| Crystal | Symmetry | Case | Functional | Remark | Highest Γ-point phonon frequency [cm^-1] | experiment |
|---|---|---|---|---|---|---|
| L21 MnPd2In | - | at 5 GPa | DFT-r2SCAN | without LO-TO splitting | 198 | - |
| YSc2InN | P4/mmm | +1.5% uniaxial strain along [110] | DFT (LDA) | without LO-TO splitting | 505 | - |
| hexagonal silver copper gallium oxide AgCuGa2O4 | P-6m2 | -3.6% biaxial strain in the (0001) plane | PET-OMat-S (machine-learned potential) | without LO-TO splitting | 712 | - |
| rhombohedral InGa4PBi4 | R3m | on the lattice of InGa4PSb4 | PET-OMat-S (machine-learned potential) | without LO-TO splitting | 310 | - |
| hexagonal strontium copper germanide SrCuGe | P6_3/mmc | +1.6% biaxial strain in the (11-20) plane | DFT-PBEsol | without LO-TO splitting | 227 | - |
| BeMg3Te4 | Cm | -1.5% uniaxial strain along [010], other dimensions held | DFT-PBEsol | without LO-TO splitting | 443 | - |
| orthorhombic scandium disilicide | Cmcm | - | DFT-r2SCAN | without LO-TO splitting | 454 | - |
| rock-salt indium phosphide | Fm-3m | -1% biaxial strain in the (110) plane | CHGNet 0.3.0 (machine-learned potential) | without LO-TO splitting | 22 | unstrained InP (zinc blende (B3), F-43m): highest zone-centre phonon = 306.9 cm⁻¹ (confocal micro-Raman) |
| orthorhombic Ta4Au intermetallic | Fmmm | -2% biaxial strain in the (010) plane | EAM (force field) | doubtful: it relaxed to a cell whose proportions differ from the given one's by over 8%; without LO-TO splitting | 178 | - |
| rhombohedral C9Si | R3m | - | GFN1-xTB (tight binding) | without LO-TO splitting | 1287 | - |
| orthorhombic gallium phosphate | Cmcm | on the lattice of GaVO4 | DFT-r2SCAN | without LO-TO splitting | 1073 | - |
| rhombohedral KZn2BO3Cl2 | R32 | +0.75% biaxial strain in the (0001) plane | DFT-r2SCAN | without LO-TO splitting | 1256 | - |